First-principles data

(0001)-oriented Pt6Ga8Si surface (space group No. 148), film thickness 10.5 Å by r²SCAN → electronic DOS in a window of about ±0.2 eV centered on the Fermi energy 0.285 states/eV per atom
Ti4N (space group Cmmm), neutral N interstitial, 30-atom cell by r²SCAN → maximum atomic displacement in the host lattice 0.058 Å
Sc2Ag2C (space group R-3m), (10-11) surface, 11.2 Å film by LDA (remark: doubtful: it includes the strain energy of another functional's geometry) → surface energy σ 1.1 J/m2
CrPd14Ga (space group No. 123), v_Pd^{0} (site 1 of 5), 32-atom supercell, referenced to the pure elements by r²SCAN → formation enthalpy 1.3 eV
4Ha-TaSe2, Ga_Ta (site 1 of 3), 25% Ga substitution by r²SCAN+D3(BJ) → lattice parameter a 3.454 Å, unit-cell parameter c 25.77 Å, average distance from the dopant site to its 6 nearest neighbors 2.549 Å, ΔV_atom/V_atom 0.588 %
CaPdAuGa2, (100) film, about 8 Å thick (on the ordered crystal's own axes), with Cd for the outermost Au by HSE06 → work function φ 3.9 eV
UCuPO (space group P4/nmm) by LDA+U → electronic DOS in a window of about ±0.2 eV centered on the Fermi energy 0.048 states/eV per atom, near-EF spin polarization 31.49 %, largest on-site spin moment 1.690 μB; vs lab value: ordered moment = 2.42 μB (for U, 2 K, neutron powder diffraction)
(0 1 0)-oriented ordered In0.5Ga0.5Sb surface (space group No. 31), film thickness 18.0 Å by r²SCAN → surface energy σ 0.5 J/m2